Calculated properties

ordered Mg0.25Zn0.75O [P3m1], +2.25% uniaxial strain along [0001] / PBE0 / calculated band gap: 3.56 eV; vs experiment: Mg0.25Zn0.75O (alloy, P63mc): band gap = 3.83 eV (film, optical absorption)
zinc-blende CdS [F-43m], +0.8% uniaxial strain along [111] / r2SCAN meta-GGA / calculated band gap: 1.52 eV; vs experiment: unstrained CdS (sphalerite, F-43m): band gap = 2.4 eV
GeO2 [I41/amd] / HSE06 hybrid DFT / calculated band gap: 4.49 eV; vs experiment: GeO2 (rutile, P42/mnm): band gap = 4.68 eV (10 K, optical absorption)
Nb2CN [Cmc21] / PBEsol+DMFT / calculated band gap: 0.00 eV
HfO2 [Pca21], -3% uniaxial strain along [001] / GLLB-SC / calculated band gap: 7.53 eV; vs experiment: unstrained HfO2 (monoclinic, P21/c): band gap = 5.7 eV
LaInF6 [Fm-3m], +2% biaxial strain in the (001) plane / DFT (PBEsol) / calculated band gap: 5.83 eV
KNaYScTe4 [P2/m] / SOGGA / calculated band gap: 0.86 eV
CsVS2 [C2/c] / HSE06 hybrid DFT (remark: doubtful: the run may have ended in a false, metastable or unconverged electronic or spin state) / calculated band gap: 0.00 eV
HfTiGe2O8 [I-4], at 2 GPa / TPSSh / calculated band gap: 3.75 eV
Nb2W [P-3m1] / DFT-LDA / calculated band gap: 0.00 eV
SnHfO3 [R3m], started as R3m / RS-DDH / calculated band gap: 4.07 eV
Ga3VO7 [R3m], +2% biaxial strain in the (11-20) plane, other dimensions held / HSE06 hybrid DFT / calculated band gap: 4.95 eV
K6O2S [P-31m] / HSE06 hybrid DFT / calculated band gap: 1.96 eV
RbNaZn2Bi2 [P-3m1] / AM05 / calculated band gap: 0.00 eV
MgRuGa [I4mm] / HSE06 hybrid DFT / calculated band gap: 0.00 eV
CaSnN2 [I-42d] / B1WC / calculated band gap: 2.38 eV; vs experiment: CaSnN2 (R-3m): band gap = 2.3 eV (UV-vis diffuse reflectance)
A15 Nb3Si, +3% biaxial strain in the (001) plane, other dimensions held / HSE06 hybrid DFT / calculated band gap: 0.00 eV; vs experiment: unstrained Nb3Si (Pm-3n): band gap = 0 eV (a metal, no gap)
Mg3BiClI2 [Pm] / B1WC / calculated band gap: 1.45 eV
MoPd4 [I4/m], +2% biaxial strain in the (001) plane / HSE06 hybrid DFT / calculated band gap: 0.00 eV
Hf3Rh6Zn2Ga [Immm], at 5 GPa / HSE06 hybrid DFT / calculated band gap: 0.00 eV
Hg2Br3I [Cm], at 2 GPa / HSE06+D3 / calculated band gap: 2.52 eV
ordered Cd0.75Hg0.25Te [R3m] / DD-r2SCANH / calculated band gap: 1.03 eV; vs experiment: Cd0.75Hg0.25Te (alloy, F-43m): optical gap = 1.15 eV (film, electrodeposited as x = 0.72, annealed at 300 C with Hg loss, optical absorption)
TaTiN2 [P321], on the lattice of TaMoN2 / HSE06 hybrid DFT / calculated band gap: 0.00 eV
La2Co2PbSi [P4mm], on the lattice of La2Co2GeSi / N12 / calculated band gap: 0.00 eV
LiNbO3-type ZnSnO3 [R3c] / HSE06 hybrid DFT / calculated band gap: 3.14 eV; vs experiment: band gap = 3.4 eV
Sc6P3TeSe2 [C2/m] / vdW-DF3-opt1 / calculated band gap: 0.00 eV
SrCaBi2B2S8 [Cm] / HLE17 / calculated band gap: 2.58 eV
PdCoO2 delafossite, +1.2% shear strain between [11-20] and [0001] / HSE06 hybrid DFT / calculated band gap: 0.00 eV; vs experiment: unstrained PdCoO2 (R-3m): band gap = 0 eV (a metal, no gap)
Si [Pbam] / DFT (PBEsol) / calculated band gap: 0.80 eV; vs experiment: Si (diamond cubic, Fd-3m): band gap = 1.12 eV (300 K, absorptance spectroscopy with Tauc analysis)
InGaS2 [R3m], -3% biaxial strain in the (0001) plane, other dimensions held / r2SCAN+D3(BJ) / calculated band gap: 1.91 eV
Heusler HfPd2Sn, on the lattice of TiPd2Sn / r2SCAN meta-GGA / calculated band gap: 0.00 eV
Ba2Al7Si [P-4m2] / HSE06 hybrid DFT / calculated band gap: 0.00 eV